AuScCl$_{4}$ (C2/m), in the AuScBr$_{4}$ lattice
functional: PBE+D3(BJ)
theoretical band gap: 1.23 eV

Hf3SiO8 (P-43m), on the lattice of Hf3TiO8
functional: r2SCAN
theoretical band gap: 4.69 eV

ordered Ta$_{0.5}$Nb$_{0.5}$Sb (Imm2)
functional: RPBE
volume: 21.8 Å³ per atom

YSc$_{4}$GaN$_{6}$ (C2), in the YSc$_{4}$InN$_{6}$ lattice
functional: PBE
remark: doubtful
electron effective mass: 0.31 electron masses

Sn$_{2}$Si$_{6}$C$_{5}$Ge$_{3}$ (P3m1)
functional: GFN1-xTB (tight binding)
density of states within about 0.4 eV of the Fermi level: 0.135 states/eV per atom

Al2PAs (R3m), at 6 GPa
functional: GFN1-xTB (tight binding)
volume: 20.0 Å³ per atom

SnWO5 (Pmn21), +0.8% uniaxial strain along [001]
functional: PBE
lattice constant a: 3.805 Å
lattice constant b: 3.888 Å
lattice constant c: 13.77 Å
density: 6.236 g/cm³
mean distance to the nearest neighbour: 1.902 Å
shortest distance from W to its first shell of neighbours: 1.791 Å

ordered KCl$_{0.5}$I$_{0.5}$ (P4/mmm)
functional: r2SCAN
formation energy: -1.98 eV per atom

ScInAlN3 (Imm2), +2.4% uniaxial strain along [001]
functional: PBEsol
longest distance from Sc to its first shell of neighbours: 2.335 Å
mean transverse strain: -0.542 %

Al2SbAs (Pmn21)
functional: PBE+D3(BJ)
formation energy: -0.23 eV per atom

K$_{2}$PtC$_{2}$ (P$\bar{3}$m1), (11$\bar{2}$0) biaxial strain, ε = +4.5%
functional: PBEsol
energy relative to the unstrained cell: 48.31 meV/atom
mean in-plane stress, positive in tension: 7.082 GPa

ordered Hf$_{0.5}$Ti$_{0.5}$O$_{2}$ (I4$_{1}$/amd)
functional: PBE
theoretical smallest direct gap: 3.509 eV

Hf$_{3}$Ru$_{3}$BiAsP (P$\bar{6}$), at a pressure of 2.5 GPa
functional: PBEsol
lattice constant a: 6.640 Å
lattice constant c: 3.876 Å
density: 12.94 g/cm³
mean distance to the nearest neighbour: 2.537 Å
shortest distance from P to its first shell of neighbours: 2.411 Å
longest distance from P to its first shell of neighbours: 2.648 Å

ordered Sn$_{0.375}$Ge$_{0.625}$ (P3m1)
functional: SCAN
density of states within about 0.2 eV of the Fermi level: 0.141 states/eV per atom

LiNbS3 (C2/m)
functional: HSE06@PBE
theoretical band gap: 1.31 eV

C11b TaNi$_{2}$, at a pressure of 10 GPa
functional: PBE
density of states within about 0.2 eV of the Fermi level: 0.431 states/eV per atom
mean Fermi velocity: 4.250 10⁵ m/s

SnGe3TeSe3 (Pm)
functional: rVV10
volume: 27.3 Å³ per atom

trigonal trimagnesium diantimonide, in the Mg$_{3}$Bi$_{2}$ lattice
functional: PBEsol
bulk modulus: 33 GPa
experimental value: unstrained Mg3Sb2 (trigonal CaAl2Si2-type, P-3m1): bulk modulus = 38 GPa (300 K, equation of state fit to powder XRD)

ordered AlP$_{0.75}$As$_{0.25}$ (R3m)
functional: GFN1-xTB (tight binding)
lowest optical phonon at the zone centre (negative if imaginary): 55.46 cm⁻¹

Ag$_{2}$H$_{2}$OSe (Pm), applied [010]–[100] shear of +4.5%
functional: PBEsol
energy relative to the unstrained cell: 0.351 meV/atom
shear stress: 0.179 GPa

GaAlO$_{3}$ (R32), (0001) biaxial strain, ε = +0.5%
functional: PBEsol
lattice constant a: 4.918 Å
lattice constant c: 13.19 Å
density: 5.218 g/cm³
mean distance to the nearest neighbour: 1.902 Å
shortest distance from Al to its first shell of neighbours: 1.879 Å
longest distance from Al to its first shell of neighbours: 1.986 Å

HfZrSe3Te, sheet, -0.5% biaxial strain in its plane
functional: r2SCAN
ionization energy: 5.01 eV

epsilon-FeSi (P213)
functional: PET-OMAD-S (machine-learned potential)
bulk modulus: 213 GPa
experimental value: bulk modulus = 160 GPa (B20, powder, neutron diffraction)

Cd$_{4}$Si$_{3}$GeN$_{8}$ (P1)
functional: SevenNet-0+D3(BJ) (machine-learned potential)
volume: 12.3 Å³ per atom

Na$_{2}$FeO$_{4}$ (sodium ferrate(VI)) (Cmcm), (001) biaxial strain, ε = -1.6%
functional: PET-OMat-S (machine-learned potential)
remark: without LO-TO splitting
highest zone-center phonon: 866 cm⁻¹

Al4P2AsSb (Pmm2), at 2 GPa
functional: revTPSS
theoretical band gap: 0.43 eV

η2-AlCu, +1.5% [001] uniaxial strain
functional: MACE-MPA-0 (machine-learned potential)
volume: 14.1 Å³ per atom
experimental value: unstrained AlCu (C2/m): volume = 14.03 Å³/atom (diffraction)

ZnZrCSe (P3m1)
functional: r2SCAN+SOC
theoretical band gap: 0.79 eV

Ru$_{3}$Co$_{2}$ (P$\bar{3}$m1)
functional: PBE
volume: 13.8 Å³ per atom

wurtzite CdS (P63mc), -1% biaxial strain in the (0001) plane
functional: PBEsol
lowest optical phonon at the zone centre (negative if imaginary): 40.93 cm⁻¹

PdNi$_{6}$Cu$_{2}$Sn$_{3}$ (P$\bar{3}$m1), (0001) biaxial strain, ε = -4.5%
functional: r2SCAN+rVV10
density of states within about 0.4 eV of the Fermi level: 0.498 states/eV per atom
energy relative to the unstrained cell: 62.59 meV/atom
mean in-plane stress, positive in tension: -17.61 GPa

Ba3TaTi2O9 (Cmmm), +1% uniaxial strain along [001]
functional: WC
density of states within about 0.4 eV of the Fermi level: 0.188 states/eV per atom